When orthorhombic Cu1 O4 V1 Zn1 (space group Cmcm) is calculated with r2SCAN+D3(BJ), the calculated energy gap is 1.39 eV.
Experiment gives ZnAs (Pbca) at ambient pressure a band gap of 0.9 eV (diffuse reflectance). We ran HSE06 hybrid DFT on ZnAs (space group Pbca) (at 12 GPa) and found that its calculated energy gap is 0.88 eV.
We ran PBEsol+DMFT on tetragonal Ag1 Ti1 Zr1 (space group I4mm) and found that its calculated energy gap is 0.00 eV.
When HfSSe (space group P3m1) is calculated with HSE06+D3(BJ), the calculated energy gap is 0.75 eV.
When tetragonal Cu1 In2 Sn1 Sr1 (space group I4mm) (keeping the SrAgIn2Sn lattice) is calculated with DFT (PBEsol), the calculated energy gap is 0.00 eV.
We ran r2SCAN meta-GGA on trigonal Ba1 N2 Pb2 (space group P-3m1) (keeping the BaCd2N2 lattice) and found that its calculated energy gap is 0.29 eV.
When tetragonal S3 Sn2 Sr1 (space group I4/mmm) is calculated with HSE06 hybrid DFT (remark: doubtful), the calculated energy gap is 0.52 eV.
When orthorhombic Al2 B3 P5 (space group Imm2) is calculated with TASK, the calculated energy gap is 0.85 eV.
When trigonal Mg2 N2 Sr1 (space group P-3m1) is calculated with HSEsol, the calculated energy gap is 2.85 eV.
When Au2CdSiSe3Te (space group Cm) is calculated with HSE06 hybrid DFT, the calculated energy gap is 0.72 eV.
We ran r2SCAN+rVV10 on Pt5S3Se5Te2 (space group P3m1) (at 8 GPa) and found that its calculated energy gap is 0.00 eV.
We ran r2SCAN meta-GGA on trigonal Bi1 La1 O6 Pt1 (space group P312) and found that its calculated energy gap is 1.61 eV.
When SO2 (space group P21) is calculated with HSE06+D3, the calculated energy gap is 4.42 eV.
We ran DFT-LDA on Ge3Si (space group P-4m2) (at 4 GPa) and found that its calculated energy gap is 0.29 eV.
When hexagonal Cs1 Li1 Se1 (space group P-6m2) is calculated with HSE06 hybrid DFT, the calculated energy gap is 2.93 eV.
When Ca4MgZnP2As2 (space group Cm) is calculated with HSE06 hybrid DFT, the calculated energy gap is 1.81 eV.